Computed values

When Mg2Ca (P63/mmc) is measured, the formation enthalpy is -0.136 eV/atom. RPA gives C14 Mg2Ca (r2SCAN-optimized structure) a formation energy per atom of -0.11 eV/atom. In experiments on CsBi4Te6 (C2/m), the band gap is 0.08 eV (approximate). B3LYP predicts that CsBi4Te6 [C2/m] (remark: it relaxed far from the starting structure) has a theoretical E_gap of 1.24 eV. When Si (Fd-3m) is measured, the volume is 20.02 Å³/atom (298 K, diffraction). LAK gives c-silicon a volume per atom of 20.4 A^3/atom. GGA-PBEsol predicts that alpha-Cr2Zr has a Cr spin magnetic moment m_s of 0.00 μ_B. revPBE gives marcasite-type iron diselenide [Pnnm, No. 58] a Fe spin magnetic moment m_s of 0.00 μ_B. In the lab, Pt3V (I4/mmm) shows a volume of 14.36 Å³/atom (diffraction). LAK predicts that D022 Pt3V [I4/mmm, No. 139] has a volume per atom of 15.3 A^3/atom. revPBE+D3 predicts that gahnite (zinc aluminate) has a highest vibrational frequency at Γ including longitudinal-transverse optical splitting of 809 cm-1. When Li2O (Fm-3m) is measured, the Young's modulus is 140 GPa (ceramic), the C11 is 202 GPa (300 K, inelastic neutron scattering) and the C12 is 25 GPa. rVV10 gives antifluorite lithium oxide a G (polycrystalline average) of 70.5 GPa, an isotropic modulus of elasticity E of 164 GPa, a ν (polycrystalline) of 0.166, a second-order elastic constant C11 of 206 GPa, a second-order elastic constant C12 of 19.9 GPa and a second-order elastic constant C13 of 19.9 GPa. Measurements on NiCr2O4 (Fd-3m) find a formation enthalpy of -1375.7 kJ/mol (cubic, 298 K). DFT-LDA gives NiCr2O4 (nickel chromite) [Fd-3m, No. 227] a formation energy per atom of -1.79 eV/atom. Experiment gives CuAl2 (I4/mcm) a formation enthalpy of -9.75 kcal/mol (298 K). optB86b-vdW predicts that khatyrkite (copper dialuminide) has a formation energy per atom of -0.16 eV/atom. rev-vdW-DF2 predicts that half-Heusler HfCoSb [F-43m] has a theoretical E_gap of 1.13 eV. Experiment gives GaP (F-43m) a bulk modulus of 89 GPa (cubic). AFQMC, under hydrostatic pressure gives zinc-blende gallium phosphide (r2SCAN-optimized structure) (remark: in a supercell of 8 atoms, carried to the infinite crystal by the RPA) a bulk modulus of 95 GPa. GGA-PBEsol predicts that BaMnF4 (barium manganese fluoride) [Cmc21, No. 36] has a formation energy per atom of -3.06 eV/atom. BLYP gives LiFePO4 [Pnma] a theoretical E_g^dir of 0.48 eV. r2SCAN+D3 predicts that Na2Be4B4O11 [P1, No. 1] has a formation energy per atom of -2.71 eV/atom. When PbTe (Fm-3m) is measured, the band gap is 0.31 eV (direct). G₀W₀@PBE gives B1 lead telluride (at the r2SCAN+rVV10 geometry) a theoretical E_gap of 1.12 eV.